Compound & Space group & System & Theory & Volume [Å³/atom] & lab value \\
\hline
Ag$_{4}$IClBr$_{2}$ & I-4, no. 82 & - & DFT-PBEsol & 29.1 & - \\
L12 TiPd$_{3}$ & Pm-3m, no. 221 & under uniaxial strain of +3% in the [111] direction & DFT-PBEsol & 14.7 & unstrained TiPd3 (Pm-3m): volume = 13.94 Å³/atom (diffraction) \\
Hf2PtSe3STe2 & Cm & - & PET-OMat-S+D3(BJ) (machine-learned potential) & 24.0 & - \\
Mg2HgTe3 & Cc & - & PET-OMAD-S (machine-learned potential) & 33.7 & - \\
LaCu$_{2}$Al & R-3m, no. 166 & - & PBEsol+D3(BJ) & 18.2 & - \\
Rh$_{2}$AgIn & P4/mmm, no. 123 & - & hybrid DFT (HSE06) & 16.0 & - \\
HfTe & P6$_{3}$mc, no. 186 & - & SCAN & 26.8 & - \\
CdPtNiZn & I-4m2 & - & DFT (r2SCAN) & 14.5 & - \\
Sc$_{2}$Se$_{2}$Te & Immm, no. 71 & at a pressure of 4 GPa & DFT (LDA) & 23.1 & - \\
Zr$_{7}$NbPd$_{2}$ & Amm2, no. 38 & - & DFT (r2SCAN) & 20.6 & - \\
NiTe & R3m & - & DFT-PBEsol & 18.5 & NiTe (P63/mmc): volume = 18.15 Å³/atom (diffraction) \\
BaRh$_{2}$Cd & R-3m, no. 166 & - & PET-OMat-S (machine-learned potential) & 26.5 & - \\
PdCu2 & P-3m1 & - & SevenNet-0 (machine-learned potential) & 13.3 & - \\
Ti$_{3}$TaIn$_{2}$ & P4/mmm, no. 123 & at a pressure of 2.5 GPa & DFT-PBEsol & 17.7 & - \\
In$_{4}$NAs$_{3}$ & Amm2, no. 38 & - & mBEEF & 25.1 & - \\
CrCdInF$_{6}$ & P312, no. 149 & - & r2SCAN+rVV10 & 16.6 & - \\